Computed values

As measured, ReO2 (Pbcn) has a volume of 10.41 Å³/atom (diffraction). Calculations on monoclinic ReO2 [P21/c] with DFT (r2SCAN) yield a volume of 10.8 Å³/atom.
Calculations on CrSiTe3 [R-3] with r2SCAN+rVV10 yield a volume of 27.9 Å³/atom.
Calculations on CsNa2Au3Sb2 [R-3m] with hybrid DFT (HSE06) yield a volume of 29.2 Å³/atom.
With DFT (r2SCAN), we obtain for LaHfO2N [Ima2] a volume of 13.9 Å³/atom.
With r2SCAN+rVV10, we obtain for Ba3AsI3 [P2_13] a volume of 38.7 Å³/atom.
Calculations on V5F12 [P3] with r2SCAN+U yield a volume of 12.6 Å³/atom.
With DFT (r2SCAN), we obtain for Sr2Fe(CN)2 [Amm2] a volume of 15.7 Å³/atom.
In experiments on P (Cmce), the volume is 19.03 Å³/atom (293 K, diffraction). With optB86b-vdW, we obtain for P [Pm-3m] a volume of 14.7 Å³/atom.
Calculations on MgMn4Se5 [P6_3/mmc] with r2SCAN+rVV10 yield a volume of 19.7 Å³/atom.
Calculations on double half-Heusler Ti2FeNiSb2 [I-42d] with DFT-PBE yield a volume of 17.3 Å³/atom.
Experiment gives Rb2CuTaS4 (Fddd) a volume of 28.19 Å³/atom (diffraction). Calculations on Rb2CuTaS4 [C2] with r2SCAN+rVV10 yield a volume of 27.4 Å³/atom.
Experimentally, Fe2WO6 (Pbcn) has a volume of 10.59 Å³/atom (diffraction). With DFT (r2SCAN), we obtain for Fe2WO6 [Pbcn] a volume of 10.5 Å³/atom.